{"compound": "Ni2ZnSi3", "space_group": "No. 160", "method": "DFT (r2SCAN)", "V/N [Å3/atom]": 13.2}
{"compound": "Mg2Zn7InSbTeO16", "space_group": "No. 20", "method": "DFT (r2SCAN)", "V/N [Å3/atom]": 11.3}
{"compound": "Li3MoO4", "space_group": "No. 121", "method": "r2SCAN+U", "V/N [Å3/atom]": 9.0}
{"compound": "ZnMo2O4", "space_group": "No. 216", "system": "no spin", "method": "DFT (r2SCAN)", "V/N [Å3/atom]": 11.1}
{"compound": "KSc6Zr2N9", "space_group": "Cmmm", "method": "DFT (r2SCAN)", "V/N [Å3/atom]": 13.2}
{"compound": "Cu4Al3Te7", "space_group": "No. 36", "method": "DFT (r2SCAN)", "V/N [Å3/atom]": 27.0}
{"compound": "Na7Mg8CdOF23", "space_group": "Pm", "method": "DFT (r2SCAN)", "V/N [Å3/atom]": 11.1}
{"compound": "Ba2La5As3S4", "space_group": "I4/mmm", "method": "DFT (r2SCAN)", "V/N [Å3/atom]": 29.3}
{"compound": "Hf17Ge18", "space_group": "No. 4", "method": "DFT (r2SCAN)", "V/N [Å3/atom]": 18.5}
{"compound": "hexagonal Al4SiC4", "method": "r2SCAN+rVV10", "V/N [Å3/atom]": 11.2, "experiment": "volume 11.20 Å³/atom (298 K, diffraction)"}
{"compound": "AgZn16Ge8Si8As31", "space_group": "No. 1", "method": "r2SCANh", "V/N [Å3/atom]": 22.0}
{"compound": "La2Th3Ge5", "space_group": "No. 166", "method": "DFT (r2SCAN)", "V/N [Å3/atom]": 29.1}
{"compound": "Sr3CrO5", "space_group": "No. 130", "method": "DFT (r2SCAN)", "V/N [Å3/atom]": 15.3}
{"compound": "NaAg3Bi3AuCr16O56", "space_group": "No. 79", "method": "DFT (r2SCAN)", "V/N [Å3/atom]": 14.8}
{"compound": "Cu2Ti5O11", "space_group": "P-1", "method": "DFT (r2SCAN)", "V/N [Å3/atom]": 12.7}
{"compound": "InZrN2", "space_group": "No. 166", "method": "DFT (r2SCAN)", "V/N [Å3/atom]": 12.6}